First-principles data

formula  symmetry  system  functional  remark  result  experiment
tetragonal AgCu₂AsTe₄  I4̄2m  biaxially strained by +0.8% in the (001) plane  DFT (r2SCAN)  -  lowest ω_opt(Γ) (< 0 if imaginary) 35.40 cm⁻¹  -
trigonal Fe₂Zn₃  P3̄m1  -  DFT (r2SCAN)  -  lowest ω_opt(Γ) (< 0 if imaginary) 45.90 cm⁻¹  -
rhombohedral SrCaTe₂  R3̄m  -  PET-OMAD-S (machine-learned potential)  without LO-TO splitting  ω_max(Γ) 195 cm⁻¹  -
orthorhombic Ti₃HfC₂N₂  Cmmm  -  DFT (PBEsol)  -  ΔH_f -1.4 eV per atom  -
triclinic HfZrTaNb₅S₁₂  P1  -  DFT-LDA  -  CBM effective mass 0.52 m_0  -
HgAsAlSeTe3  P1  -  LAK  doubtful: it includes the strain energy of another functional's geometry  ΔH_f -0.2 eV per atom  -
rhombohedral CdZn₃STe₃  R3m  -  DFT (r2SCAN)  -  average volume per atom 28 A^3/atom  -
rhombohedral CoPt₃  R3̄m  -  DFT (PBEsol)  -  magnetic moment per atom 0.7 μ_B/atom  Co0.25Pt0.75 (Pm-3m): saturation moment per atom 0.61 μB
orthorhombic ScTa₅  Cmmm  -  PET-OMAD-S (machine-learned potential)  without LO-TO splitting  ω_max(Γ) 222 cm⁻¹  -
Na2Ga2S2TeSe  Pm  -  DFT (PBEsol)  -  average volume per atom 27 A^3/atom  -
rhombohedral Ga₃AlBP₅  R3m  -  DFT (r2SCAN)  -  CBM effective mass 0.22 m_0  -
orthorhombic TaPt₃  Fmmm  -  PET-MAD-S 1.6 (machine-learned potential)  -  average volume per atom 16 A^3/atom  TaPt3 (Pmmn): volume 15.39 Å³/atom (diffraction)
tetragonal Ni₄SeO₃  I4̄2m  -  PET-MAD-S 1.6 (machine-learned potential)  -  Hill shear modulus 35.38 GPa; E_VRH 99.30 GPa; maximum zone-centre vibrational frequency of the computational cell 651.4 cm⁻¹; mixing enthalpy with respect to P42/mmc NiO and P42/mmc NiSe 218.9 meV per atom; Poisson's ratio (Voigt–Reuss–Hill average) 0.403; polycrystalline longitudinal sound velocity 5.798 km s⁻¹  -
orthorhombic HfTa₂W₃  Amm2  with the lattice vectors of TiTa₂W₃  DFT (PBEsol)  -  theoretical band-gap energy 0.0 eV  -
RbPCl3F  P1  -  hybrid DFT (HSE06)  -  bulk modulus 5 GPa  -
trigonal Ta₂Nb₃WC₆  P3m1  -  HSEsol  -  density of states within about 0.4 eV of the Fermi energy 0.305 states/eV per atom  -
monoclinic Zr₃Te₃SSe₂  Cm  -  rVV10  -  ΔH_f -1.1 eV per atom  -
monoclinic Li₂CS₃  P2₁/m  -  rVV10  -  ΔH_f -0.6 eV per atom  -
tetragonal NaAgTe  P4/nmm  -  PET-OMAD-S (machine-learned potential)  -  ΔH_f -0.5 eV per atom  -
Al2CS  P-4m2  -  DFT (r2SCAN)  -  directional harmonic mean hole mass ⟨1/m_h*⟩⁻¹ 0.489 m_0  -
cubic Sc₃AlN₄  Pm3̄m  -0.75% axial strain in the [001] direction  DFT (PBEsol)  -  lowest ω_opt(Γ) (< 0 if imaginary) -31.39 cm⁻¹  -
ScCdPd4  F-43m  on the lattice of ScCdNi4  PBEsol+DMFT  -  highest long-lived on-site d-electron moment in the paramagnetic (PM) phase 0.016 μB; largest instantaneous d-electron local moment 0.676 μB; quasiparticle mass enhancement 1.031  -
monoclinic Sc₂InAlGaN₅  Cm  -  DFT (PBEsol)  -  polycrystalline longitudinal sound velocity 7.904 km s⁻¹; transverse sound velocity v_t of the polycrystalline aggregate 4.559 km s⁻¹; elastic-constant Debye temperature T_D 686.6 K  -
hexagonal MoB₂  P6₃/mmc  -  DFT (PBEsol)  -  lowest ω_opt(Γ) (< 0 if imaginary) 119.8 cm⁻¹  -
Ni5Ag3  Cmmm  on the lattice of Pd5Ag3  PET-OMat-S (machine-learned potential)  -  lowest ω_opt(Γ) (< 0 if imaginary) -35.39 cm⁻¹  -
Mg2Er  I41/amd  -  MS-PBEl  -  average volume per atom 27 A^3/atom  Mg2Er (P63/mmc): volume 25.20 Å³/atom (diffraction)
rhombohedral Na₂TiTeO₆  R3  biaxially strained by -0.8% in the (0001) plane  DFT (r2SCAN)  -  theoretical band-gap energy 3.3 eV  -
tetragonal AgTaW₂Mo₄  P4/mmm  -  DFT (r2SCAN)  -  density of states within about 0.2 eV of the Fermi energy 0.654 states/eV per atom  -
SiWO5  Amm2  -  DFT (r2SCAN)  -  ΔH_f -2.2 eV per atom  -
rhombohedral Na₂TlBiBr₆  R3  -  vdW-DF-C09  -  theoretical band-gap energy 2.9 eV  -
rhombohedral AlBN₂  R3m  under uniaxial strain of +1.5% in the [0001] direction, other dimensions fixed  PET-OMat-S (machine-learned potential)  -  energy relative to the unstrained structure 3.807 meV per atom; stress along the uniaxial loading direction (positive for tension) 9.808 GPa  -
tetragonal La₂TiNbGe₂  P4̄m2  biaxially strained by +2% in the (001) plane  hybrid DFT (HSE06)  without LO-TO splitting  ω_max(Γ) 245 cm⁻¹  -